Simulation summary

| Compound | Space group | Functional | Remark | Result | experimental value |
|---|---|---|---|---|---|
| InGaNAs | Cm | PET-OMAD-S (machine-learned potential) | - | G_VRH 37.24 GPa; VRH Young's modulus 97.62 GPa; Poisson's ratio νH in the Hill approximation 0.311; empirical Vickers hardness estimate 5.623 GPa; longitudinal wave velocity of the polycrystalline aggregate 4.734 km s⁻¹; polycrystalline transverse sound velocity 2.480 km s⁻¹ | - |
| Co2Fe3 | #139 | MACE-MPA-0 (machine-learned potential) | - | G_VRH 106.0 GPa; VRH Young's modulus 272.8 GPa; elastic stiffness constant C11 312.6 GPa; elastic stiffness constant C12 161.4 GPa; elastic stiffness constant C13 169.8 GPa; elastic stiffness constant C33 290.1 GPa | - |
| CoCuLuP2 | #119 | MACE-MPA-0 (machine-learned potential) | - | G_VRH 66.82 GPa; VRH Young's modulus 174.3 GPa; elastic stiffness constant C11 249.3 GPa; elastic stiffness constant C12 91.23 GPa; elastic stiffness constant C13 107.0 GPa; elastic stiffness constant C33 223.8 GPa | - |
| PbCdSn2Se2S2 | C2/m | r2SCAN | - | G_VRH 22.68 GPa; VRH Young's modulus 57.29 GPa; highest Gamma-point phonon wavenumber of the calculated cell 219.5 cm⁻¹; Poisson's ratio νH in the Hill approximation 0.263; longitudinal wave velocity of the polycrystalline aggregate 3.350 km s⁻¹; polycrystalline transverse sound velocity 1.900 km s⁻¹ | - |
| Ag2Nb2Se5S | Amm2 | PET-OMAD-S (machine-learned potential) | - | G_VRH 27.29 GPa; VRH Young's modulus 73.54 GPa; highest Gamma-point phonon wavenumber of the calculated cell 335.7 cm⁻¹; mixing energy relative to AgNbSe3 and AgNbS3 in the Cmcm structure -3.061 meV atom⁻¹; Poisson's ratio νH in the Hill approximation 0.347; longitudinal wave velocity of the polycrystalline aggregate 4.108 km s⁻¹ | - |
| Mo3Nb2Ta | #38 | PET-OMAD-S (machine-learned potential) | - | G_VRH 63.51 GPa; VRH Young's modulus 172.8 GPa; Poisson's ratio νH in the Hill approximation 0.360; longitudinal wave velocity of the polycrystalline aggregate 5.118 km s⁻¹; polycrystalline transverse sound velocity 2.394 km s⁻¹; θD from elastic constants 316.2 K | - |
| AlCuIrNb | #216 | PBEsol | - | G_VRH 33.14 GPa; VRH Young's modulus 94.56 GPa; elastic stiffness constant C11 222.4 GPa; elastic stiffness constant C12 211.2 GPa; elastic stiffness constant C44 85.52 GPa; Poisson's ratio νH in the Hill approximation 0.427 | - |
| Zn2RbBO3Cl2 | #155 | PBEsol | - | G_VRH 14.21 GPa; VRH Young's modulus 37.31 GPa; elastic stiffness constant C11 92.95 GPa; elastic stiffness constant C12 38.11 GPa | - |
| CuNiAl4Ru4 | P4/m | PET-OMat-S (machine-learned potential) | - | G_VRH 89.90 GPa; VRH Young's modulus 232.0 GPa; elastic stiffness constant C11 292.6 GPa; elastic stiffness constant C12 114.6 GPa; elastic stiffness constant C13 148.2 GPa; elastic stiffness constant C33 253.4 GPa | - |
| Cs2AuP | Cmcm | PET-OMat-S+D3(BJ) (machine-learned potential) | - | G_VRH 7.06 GPa; VRH Young's modulus 18.73 GPa; highest Gamma-point phonon wavenumber of the calculated cell 290.5 cm⁻¹; Poisson's ratio νH in the Hill approximation 0.327; longitudinal wave velocity of the polycrystalline aggregate 2.142 km s⁻¹; polycrystalline transverse sound velocity 1.086 km s⁻¹ | - |
| Ni4Pt4Mg | #139 | r2SCAN | doubtful | G_VRH 86.31 GPa; VRH Young's modulus 225.5 GPa; elastic stiffness constant C11 304.6 GPa; elastic stiffness constant C12 100.9 GPa; elastic stiffness constant C13 165.6 GPa; elastic stiffness constant C33 279.9 GPa | - |
| Ni3MnBa4As4N2 | #1 | MACE-MPA-0 (machine-learned potential) | - | G_VRH 22.62 GPa; VRH Young's modulus 57.97 GPa; highest Gamma-point phonon wavenumber of the calculated cell 782.4 cm⁻¹; Poisson's ratio νH in the Hill approximation 0.281; longitudinal wave velocity of the polycrystalline aggregate 3.488 km s⁻¹; polycrystalline transverse sound velocity 1.924 km s⁻¹ | - |
| Zn4CdS3Se2 | #119 | Stillinger-Weber (force field) | - | G_VRH 27.93 GPa; VRH Young's modulus 74.50 GPa; elastic stiffness constant C11 120.5 GPa; elastic stiffness constant C12 47.79 GPa; elastic stiffness constant C13 57.95 GPa; elastic stiffness constant C33 104.6 GPa | - |
| cubic ZrBaO3 | #221 | r2SCAN | - | G_VRH 100.5 GPa; VRH Young's modulus 250.3 GPa; elastic stiffness constant C11 319.1 GPa; elastic stiffness constant C12 85.55 GPa; elastic stiffness constant C44 90.96 GPa; Poisson's ratio νH in the Hill approximation 0.245 | shear modulus 103 GPa, Young's modulus 240.5 GPa (polycrystal, 96% dense, 298 K), Poisson's ratio 0.237 (polycrystal, 96% dense, 298 K) |
| PtCo2Ni3 | #6 | PET-OMat-S (machine-learned potential) | - | G_VRH 91.63 GPa; VRH Young's modulus 236.7 GPa; highest Gamma-point phonon wavenumber of the calculated cell 268.8 cm⁻¹; mixing energy relative to NiPt and NiCo in the P2/m structure 3.758 meV atom⁻¹; Poisson's ratio νH in the Hill approximation 0.291; longitudinal wave velocity of the polycrystalline aggregate 5.199 km s⁻¹ | - |
| InAu2La | #194 | MACE-MPA-0 (machine-learned potential) | - | G_VRH 26.67 GPa; VRH Young's modulus 71.31 GPa; elastic stiffness constant C11 106.1 GPa; elastic stiffness constant C12 63.79 GPa; elastic stiffness constant C13 52.68 GPa; elastic stiffness constant C33 105.9 GPa | - |
| GaCu2BS4 | #40 | PET-MAD-S 1.6 (machine-learned potential) | - | G_VRH 41.25 GPa; VRH Young's modulus 106.9 GPa; highest Gamma-point phonon wavenumber of the calculated cell 704.6 cm⁻¹; Poisson's ratio νH in the Hill approximation 0.296; longitudinal wave velocity of the polycrystalline aggregate 5.777 km s⁻¹; polycrystalline transverse sound velocity 3.110 km s⁻¹ | - |
| Al2Ga2InSb5 | #8 | PET-OMAD-S (machine-learned potential) | - | G_VRH 24.99 GPa; VRH Young's modulus 63.85 GPa; Poisson's ratio νH in the Hill approximation 0.277; empirical Vickers hardness estimate 3.774 GPa; longitudinal wave velocity of the polycrystalline aggregate 3.990 km s⁻¹; polycrystalline transverse sound velocity 2.215 km s⁻¹ | - |
| In2Ir3V | #123 | SevenNet-0 (machine-learned potential) | - | G_VRH 23.50 GPa; VRH Young's modulus 67.64 GPa; elastic stiffness constant C11 196.1 GPa; elastic stiffness constant C12 179.8 GPa; elastic stiffness constant C13 208.2 GPa; elastic stiffness constant C33 246.5 GPa | - |
| SrZn2F6 | P-31m | BEEF-vdW | - | G_VRH 25.32 GPa; VRH Young's modulus 67.22 GPa; elastic stiffness constant C11 105.1 GPa; elastic stiffness constant C12 54.50 GPa; elastic stiffness constant C13 49.30 GPa; elastic stiffness constant C33 77.54 GPa | - |
| Ni5Co3 | #65 | MEAM (force field) | - | G_VRH 93.95 GPa; VRH Young's modulus 243.9 GPa; Poisson's ratio νH in the Hill approximation 0.298; longitudinal wave velocity of the polycrystalline aggregate 6.065 km s⁻¹; polycrystalline transverse sound velocity 3.254 km s⁻¹; θD from elastic constants 486.4 K | - |
| CdAg2SiS3Te | #8 | PET-OMat-S (machine-learned potential) | - | G_VRH 16.13 GPa; VRH Young's modulus 43.30 GPa; Poisson's ratio νH in the Hill approximation 0.342; longitudinal wave velocity of the polycrystalline aggregate 3.721 km s⁻¹; polycrystalline transverse sound velocity 1.823 km s⁻¹; θD from elastic constants 209.0 K | - |
| Ca4Ag16Bi3Sb | P-43m | PET-MAD-S 1.6 (machine-learned potential) | - | G_VRH 18.39 GPa; VRH Young's modulus 50.48 GPa; highest Gamma-point phonon wavenumber of the calculated cell 203.9 cm⁻¹; mixing energy relative to CaAg4Bi and CaAg4Sb in the F-43m structure -0.390 meV atom⁻¹; Poisson's ratio νH in the Hill approximation 0.373; longitudinal wave velocity of the polycrystalline aggregate 3.247 km s⁻¹ | - |
| ZnHg2O3 | #36 | MACE-MPA-0+D3(BJ) (machine-learned potential) | - | G_VRH 15.95 GPa; VRH Young's modulus 45.54 GPa; Poisson's ratio νH in the Hill approximation 0.428; longitudinal wave velocity of the polycrystalline aggregate 3.762 km s⁻¹; polycrystalline transverse sound velocity 1.336 km s⁻¹; θD from elastic constants 179.6 K | - |
| Cu3Ag3Co2 | #166 | EAM (force field) | - | G_VRH 37.91 GPa; VRH Young's modulus 103.7 GPa; elastic stiffness constant C11 193.4 GPa; elastic stiffness constant C12 101.7 GPa; elastic stiffness constant C13 92.09 GPa; elastic stiffness constant C33 214.0 GPa | - |
| Al2Ga6PNAs6 | #38 | GFN1-xTB (tight binding) | - | G_VRH 32.61 GPa; VRH Young's modulus 83.25 GPa; highest Gamma-point phonon wavenumber of the calculated cell 390.3 cm⁻¹; mixing energy relative to Ga3AlPAs3 and Ga3AlNAs3 in the Pmm2 structure 7.920 meV atom⁻¹; Poisson's ratio νH in the Hill approximation 0.277; empirical Vickers hardness estimate 4.924 GPa | - |
| Ta4SiSe8 | #216 | PET-MAD-S 1.6 (machine-learned potential) | - | G_VRH 31.40 GPa; VRH Young's modulus 82.56 GPa; elastic stiffness constant C11 117.9 GPa; elastic stiffness constant C12 52.36 GPa; elastic stiffness constant C44 30.51 GPa; Poisson's ratio νH in the Hill approximation 0.315 | - |
| Mg2HfTi3O10 | Cm | PBEsol | - | G_VRH 70.02 GPa; VRH Young's modulus 184.1 GPa; Poisson's ratio νH in the Hill approximation 0.315 | - |
| PdRh2Mg6 | #164 | PET-OMAD-S (machine-learned potential) | - | G_VRH 34.47 GPa; VRH Young's modulus 90.01 GPa; elastic stiffness constant C11 143.2 GPa; elastic stiffness constant C12 62.02 GPa; elastic stiffness constant C13 37.73 GPa; elastic stiffness constant C33 136.8 GPa | - |
| Ga3In3PSb5 | #8 | PBEsol | - | G_VRH 26.50 GPa; VRH Young's modulus 67.58 GPa; Poisson's ratio νH in the Hill approximation 0.275; empirical Vickers hardness estimate 4.002 GPa | - |
| SnZn2GeO6 | #146 | SevenNet-l3i5+D3(BJ) (machine-learned potential) | - | G_VRH 82.60 GPa; VRH Young's modulus 216.0 GPa; highest Gamma-point phonon wavenumber of the calculated cell 679.4 cm⁻¹; mixing energy relative to ZnSnO3 and ZnGeO3 in the R3c structure 2.566 meV atom⁻¹; Poisson's ratio νH in the Hill approximation 0.308; longitudinal wave velocity of the polycrystalline aggregate 6.754 km s⁻¹ | - |
| MnFe2Ni3 | C2/m | MACE-MPA-0 (machine-learned potential) | - | G_VRH 79.95 GPa; VRH Young's modulus 204.1 GPa; Poisson's ratio νH in the Hill approximation 0.277; longitudinal wave velocity of the polycrystalline aggregate 5.588 km s⁻¹; polycrystalline transverse sound velocity 3.106 km s⁻¹; θD from elastic constants 457.0 K | - |